DFT results

[DFT-LDA] rock-salt AgCl in Fm-3m, (001) surface, 16.3 Å film: electron affinity = 4.9 eV [observed: AgCl (Fm-3m): electron affinity 3 eV]
[PBE+U] InCu3O2 in R-3m, (0001) surface, 6.5 Å film: electron affinity = 3.5 eV
[r²SCAN+rVV10] BiSbSe2Te in No. 160, sheet, 2L (remark: doubtful): electron affinity = 4.8 eV
[DFT (PBEsol)] Br2ClCr, sheet: electron affinity = 4.6 eV
[DFT (PBEsol)] InN3Sc2, (001) film, t_film ≈ 10 Å, surface ∥ parent {110}_cubic: electron affinity = 3.1 eV
[DFT (PBE)] AgCuCl2 in P3m1, (11-20) surface, 7.9 Å film: electron affinity = 4.1 eV
[PBE+D3(BJ)] S4SnZr in No. 10, sheet, 2L: electron affinity = 6.3 eV
[DFT (PBE)] HfO4Ti(001) in No. 113, 18.5 Å thick film: electron affinity = 2.6 eV
[WC] α-SeSn, sheet, 3L: electron affinity = 3.7 eV [observed: SeSn (orthorhombic (GeS-type, Pnma)): electron affinity 4.03 eV ((100) face, photoemission plus optical absorption)]
[PBE+D3(BJ)] S6TiZr in No. 6, sheet, 2L (remark: doubtful): electron affinity = 5.4 eV
[HSE06@PBE] InGaAlAs3 in P63mc, (10-10) surface, 3.5 Å film: electron affinity = 3.2 eV
[HSE06 hybrid DFT] zincblende GeSi(110), hydrogen-terminated film, 9.9 Å thick: electron affinity = 3.2 eV
[DFT (PBE)] Se2SnZn in No. 160, sheet, 2L (remark: doubtful): electron affinity = 4.0 eV
[DFT (PBEsol)] ZrS2, neutral S-on-Zr antisite in a sheet, under -0.75% of biaxial strain in its plane, 36-atom cell (remark: doubtful): electron affinity = 5.3 eV
[DFT (PBE)] cubic CaF2(111), 6.3 Å thick film: electron affinity = 1.5 eV
[vdW-DF-C09] Al2AsP(11-20) in No. 156, 11.9 Å thick film: electron affinity = 3.8 eV